compound	space group	system	functional	remark	result	observed
Cu3AsS4	Pmn21	Ti substituting for As, 1 in 4	HSE06 hybrid DFT	doubtful	calculated widest gap near the Fermi level 1.062 eV	undoped Cu3AsS4 (Pmn21): band gap 1.24 eV
rhombohedral Sb₂Se₂Te	R3m, no. 160	nickel replacing antimony (NiSb) (next to 3 Se and 3 Te), 1/14 substitution	HSE06 hybrid DFT	doubtful: the moment doesn't fit the electron count, so bands are partly filled on this k-mesh	calculated widest gap near the Fermi level 0.679 eV; calculated gap between filled and empty levels 0.000 eV; net spin moment of the cell 1.256 μB; largest spin moment on one atom 1.436 μB	-